compound  space group  case  measured  method  remark  result
tetragonal Ni2Ir4GaAl  P4/mmm, No. 123  -  -  DFT-PBEsol  doubtful  MAE (positive for easy axis) 0.017 meV/atom; magnetocrystalline anisotropy energy per unit volume (positive values favor an easy axis) 0.215 MJ/m³
monoclinic CsLiTeBr4Cl2  C2, No. 5  -  -  MGGAC  doubtful  orientationally averaged effective hole mass (harmonic average) 4.893 mₑ
monoclinic C8H4Cl2N2  C2/c, No. 15  at 8 GPa  -  HSE06+D3(BJ)  -  theoretical band-gap energy 2.6 eV
monoclinic Ti3Co7  C2/m, No. 12  at 10 GPa  -  DFT-r2SCAN  -  maximum distance from Ti to its first-shell neighbors 2.784 Å; relative volume change -4.023 %
orthorhombic Co7Ni5  Pmm2, No. 25  +3% uniaxial strain along [001]  -  DFT-HSE06  -  magnetic moment per atom 1.6 μB per atom
monoclinic C3BrN  P21/m, No. 11  -  -  HSE06+D3  -  theoretical minimum direct energy gap 4.961 eV; orientationally averaged effective hole mass (harmonic average) 1.650 mₑ
monoclinic RbK2Ag3C6  C2/m, No. 12  -  -  MACE-MPA-0 (machine-learned potential)  -  V/N 26 Å3/atom
La2PdAs2  P63/mmc  at 1 GPa  -  AM05  -  theoretical band-gap energy 0.0 eV
Tl2O  R-3m  -  -  DFT (LDA)  -  theoretical band-gap energy 0.5 eV
orthorhombic In4N2AsSb  Pmm2, No. 25  -  -  DFT-HSE06  -  V/N 22 Å3/atom
C6H3Cl3  C2/c  at 2 GPa  -  DFT (LDA)  -  orientationally averaged effective hole mass (harmonic average) 1.583 mₑ
GeS2  I-42d  +2% biaxial strain in the (100) plane, other dimensions held  -  DFT-r2SCAN  -  strain energy per atom 4.001 meV/atom; avg. in-plane stress (+ = tension) 1.258 GPa
cubic Ba2TiTaO6  Fm-3m, No. 225  at 4.5 GPa  -  DFT-r2SCAN  -  lattice parameter along the a axis 8.044 Å; theoretical density 7.651 g/cc; average nearest-neighbor distance 2.176 Å; minimum first-shell coordination distance d_min of Ti 2.013 Å; maximum distance from Ti to its first-shell neighbors 2.013 Å; relative volume change -2.352 %
rhombohedral NaSc2SbO6  R3, No. 146  -  -  DFT-PBEsol  -  polycrystalline shear modulus in the Voigt-Reuss-Hill approximation 62.02 GPa; polycrystalline Young's modulus (Hill) 160.5 GPa; C11 234.3 GPa; C12 110.2 GPa; C13 73.61 GPa
orthorhombic Be2GeSiAs4  Ama2, No. 40  -  -  DFT-HSE06  -  theoretical density 4.513 g/cc; average nearest-neighbor distance 2.272 Å; lattice parameter along the a axis 7.576 Å; b 7.575 Å; c 10.73 Å
hexagonal Sc2Co3Si  P63/mmc, No. 194  -  volume = 13.96 Å³/atom (diffraction)  PET-OMat-S (machine-learned potential)  -  V/N 14 Å3/atom